Computed values

In experiments on HgCl2 (Pnma), a = 12.735, b = 5.963, c = 4.325 Å (diffraction, on the paper's own axes). We ran r2SCAN0 on orthorhombic HgCl2 (Pnma) and found that its length of lattice vector a is 12.942 Å, its unit cell dimension b is 5.998 Å and its c lattice constant is 4.377 Å.
When monoclinic CuO (C2/c) is calculated with MS2 (remark: in its own antiferromagnetic order), the net magnetization is 0.0 μB per atom.
Experiment gives SnCs2I6 (Fm-3m) a = 11.628 Å (293 K, diffraction). We ran vdW-DF2 on SnCs2I6 double perovskite and found that its length of lattice vector a is 12.065 Å.
Measurements on BPO4 (I-4) find a = 4.33 Å (powder, X-ray diffraction). We ran BLYP on cristobalite-type BPO4 and found that its length of lattice vector a is 4.491 Å and its c lattice constant is 6.741 Å.
When rock-salt SrTe is calculated with vdW-DF-cx, the atomic volume is 36 A^3/atom.
Experimentally, Cr2ZnSe4 (Fd-3m) has an ordered moment of 3 μB (for Cr, 4.2 K). When spinel Cr2ZnSe4 is calculated with r2SCANh, the spin moment of chromium is 2.97 Bohr magnetons.
Experimentally, Tl2Ba2CaCu2O8 (I4/mmm) has a volume of 14.52 Å³/atom (diffraction). When Tl2Ba2CaCu2O8 (I4/mmm) is calculated with revTPSS, the atomic volume is 15 A^3/atom.
Measurements on ZnSe (F-43m) find a band gap of 2.7 eV (bulk). We ran rev-vdW-DF2 on ZnSe and found that its computed minimum direct band gap is 1.08 eV.